| crystal | symmetry | system | method | remark | electron affinity [eV] | experimental value |
|---|---|---|---|---|---|---|
| tetragonal K₄W₂OCl₁₀ | I4/mmm, No. 139 | (114) facet, terminated by OCl₂ (out of OCl₄) over Cl, from the bulk band edges | r2SCAN+U+rVV10 | - | 4.60 | - |
| triclinic Na₂S₂O₇ | P-1, No. 2 | (100) facet, terminated by O over NaO, from the bulk band edges | DFT-r2SCAN | - | 1.37 | - |
| tetragonal AgMg₂GaS₄ | I-42m, No. 121 | (101) facet, terminated by a half layer of Ag over S, from the bulk band edges | DFT-HSE06 | - | 3.37 | - |
| monoclinic ZrS₃ | P2₁/m, No. 11 | (101) facet, terminated by S over S and ZrS, from the bulk band edges | DFT-HSE06 | - | 4.42 | - |
| monoclinic Li₂Cu₂TeO₆ | C2/m, No. 12 | (001) facet, terminated by a half layer of Li over 2 O, pattern: 2 of 2 that end so, from the bulk band edges | DFT-HSE06 | - | 1.67 | - |
| CuAu-I ordered InGaAs₂ | P-4m2, No. 115 | (001) facet, terminated by a half layer of In over As, from the bulk band edges | r2SCAN+rVV10 | - | 4.18 | - |
| high-temperature BaSiO₃ | - | (001) facet, terminated by O over Ba, from the bulk band edges | DFT-HSE06 | - | -0.10 | - |
| tetragonal MoO(PO₄) | P4/n, No. 85 | (001) facet, terminated by O over Mo and 4 O, from the bulk band edges | r2SCAN+U+rVV10 | - | 5.26 | - |
| orthorhombic Na₂UTeO₇ | Ama2, No. 40 | (010) facet, terminated by a half layer of Na₂Te₂ over O and 2 O, from the bulk band edges | DFT-HSE06 | - | 2.36 | - |
| orthorhombic K₂CrO₄ | Pnma, No. 62 | (100) facet, terminated by K over 3 O, Cr and KO, from the bulk band edges | DFT-HSE06 | - | 2.84 | - |
| rhombohedral Ga₂CrVO₆ | R3, No. 146 | (11-20) facet, terminated by O over 2 O, from the bulk band edges | r2SCAN+U | - | 4.42 | - |
| orthorhombic CaNb₂O₆ | Pbcn, No. 60 | (100) facet, terminated by O over Nb, from the bulk band edges | DFT-r2SCAN | - | 3.99 | - |
| rhombohedral Sr₄IrO₆ | R-3c, No. 167 | (01-12) facet, terminated by a half layer of Sr over O, from the bulk band edges | DFT-r2SCAN | The ionisation energy lies outside the usual range, so it may be wrong | 0.94 | - |
| BaPtF6 | R-3m | (01-12) surface, ending in F over 2 F, from the bulk band edges | DFT-HSE06 | - | 4.49 | - |
| delafossite AgAlO2 | R-3m | (01-15) surface, ending in half a plane of Ag over O, from the bulk band edges | DFT-r2SCAN | - | 2.82 | - |
| trigonal MgSb₄Se₇ | P-3m1, No. 164 | (0001) facet, terminated by Se over Sb and Se, from the bulk band edges | DFT-HSE06 | - | 4.68 | - |
| orthorhombic Gd₂CuO₄ | Cmce, No. 64 | (111) facet, terminated by a half layer of O over 2 Gd, from the bulk band edges | DFT-HSE06 | - | 3.20 | - |
| cubic Rb₂TiF₆ | - | (111) facet, terminated by Rb over 3 F, from the bulk band edges | DFT-r2SCAN | - | 2.86 | - |
| orthorhombic MgV₃O₇ | Pnma, No. 62 | (110) facet, terminated by O over V and 2 O, from the bulk band edges | DFT-HSE06 | - | 3.39 | - |
| monoclinic PaCl₅ | C2/c, No. 15 | (010) facet, terminated by Cl over 2 Cl, from the bulk band edges | DFT-HSE06 | - | 5.13 | - |
| orthorhombic SrCaSi | Pnma, No. 62 | (100) facet, terminated by Sr over Ca, from the bulk band edges | DFT-HSE06 | - | 1.48 | - |
| rhombohedral GaRuF₆ | R-3, No. 148 | (10-14) facet, terminated by F over F and GaRuF₂, from the bulk band edges | DFT-r2SCAN | - | 6.22 | - |
| tetragonal BeCdSn₂As₄ | I-42m, No. 121 | (110) facet, terminated by a half layer of As over 2 Sn, from the bulk band edges | DFT-HSE06 | - | 4.22 | - |
| monoclinic KMnF₄·H₂O | C2/c, No. 15 | (10-1) facet, terminated by H over HO, from the bulk band edges | r2SCAN+U | - | 4.48 | - |
| monoclinic NH₄Ga(NH₃)F₄ | C2/m, No. 12 | (110) facet, terminated by H over H and NH₂, from the bulk band edges | DFT-HSE06 | - | 0.78 | - |
| orthorhombic LaMg₂NbN₄ | Pmn2₁, No. 31 | (110) facet, terminated by La over N, from the bulk band edges | DFT-HSE06 | - | 0.20 | - |
| NbRuSb half-Heusler | - | (111) facet, terminated by Sb over Ru, from the bulk band edges | DFT-r2SCAN | - | 4.43 | - |
| tetragonal MgCd₂ZnTe₄ | I-4, No. 82 | (001) facet, terminated by Mg (out of MgCd) over 2 Te, from the bulk band edges | DFT-HSE06 | - | 4.65 | - |
| tetragonal LaZnSbO | P4/nmm, No. 129 | (100) facet, terminated by LaZnSbO over LaZnSbO, from the bulk band edges | DFT-HSE06 | - | 2.90 | - |
| rock-salt CaSe | Fm-3m, No. 225 | (100) facet, terminated by CaSe over CaSe, from the bulk band edges | DFT-HSE06 | - | 2.20 | CaSe (Fm-3m): electron affinity 2.32 eV (temperature dependence of conductivity and thermionic emission) |
| Cs2KTiF6 | Immm | (001) surface, ending in KTiF4 over F, from the bulk band edges | DFT-HSE06 | - | 0.56 | - |
| monoclinic NaPr₂OsO₆ | P2₁/c, No. 14 | (010) facet, terminated by O over O, from the bulk band edges | DFT-HSE06 | 4f levels left out | 3.13 | - |